Computed values

compound; symmetry; system; experiment; functional; remark; result
chromium tantalate; I41md; -; CrTaO4 (alloy, P42/mnm): band gap 2.82 eV (UV-vis diffuse reflectance); DFT-HSE06; -; "calculated minimum vertical gap between the valence and conduction bands 4.06 eV; mass density 7.59 g/cc; signed distance to the hull of all other phases (positive above) -17 meV/atom"
Na5YO4; Immm; -; -; DFT-HSE06; -; calculated minimum vertical gap between the valence and conduction bands 3.54 eV
NdSc3Zr4O14; R-3m; -; -; DFT-HSE06; 4f levels left out; calculated minimum vertical gap between the valence and conduction bands 3.84 eV
ErBiO3; R3c; -; -; DFT-HSE06; 4f levels left out; "calculated minimum vertical gap between the valence and conduction bands 4.67 eV; calculated band gap with SOC 4.16 eV"
KTlCO3; C2/c; -; -; DFT-HSE06; -; calculated minimum vertical gap between the valence and conduction bands 4.65 eV
La3BiO6; R-3; -; -; DFT-HSE06; -; "calculated minimum vertical gap between the valence and conduction bands 3.97 eV; calculated band gap with SOC 3.49 eV"
LiSrPrTeO6; Cm; -; -; DFT-HSE06; 4f levels left out; "calculated minimum vertical gap between the valence and conduction bands 5.67 eV; calculated band gap with SOC 5.58 eV"
BiMg2O4; C2/m; -; -; DFT-HSE06; -; "calculated minimum vertical gap between the valence and conduction bands 1.49 eV; calculated band gap with SOC 0.54 eV"
Ti2GeO6; P-31m; -; -; DFT-HSE06; -; calculated minimum vertical gap between the valence and conduction bands 3.55 eV
2H-WSe2; P63/mmc; -; smallest direct gap 1.69 eV (0 K, reflectance of the A exciton), band gap 1.16 eV (single crystal, indirect, photocurrent spectroscopy); DFT-HSE06; -; "calculated minimum vertical gap between the valence and conduction bands 1.94 eV; calculated band gap with SOC 1.41 eV"
CuHgInTe3; Cm; -; -; DFT-HSE06; -; "calculated minimum vertical gap between the valence and conduction bands 0.49 eV; calculated band gap with SOC 0.28 eV"
PbTi3O7; P21/m; -; -; DFT-HSE06; -; calculated minimum vertical gap between the valence and conduction bands 3.67 eV
In4Sb3As; P-43m; -; -; DFT-HSE06; -; "calculated minimum vertical gap between the valence and conduction bands 0.23 eV; calculated band gap with SOC 0.00 eV"
Ca4(CN2)N2; Pnma; -; -; DFT-HSE06; -; calculated minimum vertical gap between the valence and conduction bands 2.79 eV
GaSiSe; R-3m; -; -; DFT-HSE06; -; "calculated minimum vertical gap between the valence and conduction bands 1.59 eV; calculated band gap with SOC 1.57 eV"
PdSc7W12O48; P1; -; -; DFT-HSE06; -; calculated minimum vertical gap between the valence and conduction bands 2.51 eV
ScWN2; P-1; -; -; DFT-HSE06; -; calculated minimum vertical gap between the valence and conduction bands 0.88 eV
CuPN2; I-42d; no spin; -; DFT-r2SCAN; -; calculated minimum vertical gap between the valence and conduction bands 2.38 eV
BaZrN2; P4/nmm; -; smallest direct gap 1.99 eV (298 K, diffuse reflectance); DFT-HSE06; -; calculated minimum vertical gap between the valence and conduction bands 2.07 eV
Sn(PO4)F; C2/c; -; -; DFT-HSE06; -; "calculated minimum vertical gap between the valence and conduction bands 5.05 eV; calculated band gap with SOC 5.06 eV"
Ca2HfO4; Pbam; -; -; DFT-HSE06; -; calculated minimum vertical gap between the valence and conduction bands 5.48 eV
SnGe4O10; P-1; -; -; DFT-HSE06; -; "calculated minimum vertical gap between the valence and conduction bands 3.47 eV; calculated band gap with SOC 3.47 eV; mass density 6.44 g/cc; signed distance to the hull of all other phases (positive above) 28 meV/atom"
Mg4TeSe2S; Pmn21; -; -; DFT-HSE06; -; calculated minimum vertical gap between the valence and conduction bands 3.63 eV
MgO; F-43m; -; MgO (Fm-3m): band gap 7.7 eV (direct, optical); DFT-HSE06; -; calculated minimum vertical gap between the valence and conduction bands 5.27 eV
BaCuScTe3; Cmcm; -; -; DFT-HSE06; -; "calculated minimum vertical gap between the valence and conduction bands 1.27 eV; calculated band gap with SOC 0.65 eV"
CuVO3; R3c; -; -; DFT-HSE06; -; calculated minimum vertical gap between the valence and conduction bands 1.42 eV
Lu6MnIn5O18; Cm; -; -; r²SCANh; -; "calculated minimum vertical gap between the valence and conduction bands 2.76 eV; mass density 8.26 g/cc; signed distance to the hull of all other phases (positive above) 30 meV/atom"
Bi3O2S3; I4/mmm; -; -; r²SCAN+rVV10; -; calculated minimum vertical gap between the valence and conduction bands 0.52 eV
Ho2TeS2; P-3m1; -; -; DFT-HSE06; 4f levels left out; "calculated minimum vertical gap between the valence and conduction bands 2.92 eV; calculated band gap with SOC 2.29 eV"
Cu2ZnIn2S5; Cm; -; -; DFT-HSE06; -; calculated minimum vertical gap between the valence and conduction bands 1.20 eV
TbCuO2; R-3m; -; -; DFT-HSE06; 4f levels left out; calculated minimum vertical gap between the valence and conduction bands 3.96 eV
CdBe2Se3; Cmc21; -; -; DFT-HSE06; -; "calculated minimum vertical gap between the valence and conduction bands 3.41 eV; mass density 5.02 g/cc; signed distance to the hull of all other phases (positive above) 30 meV/atom"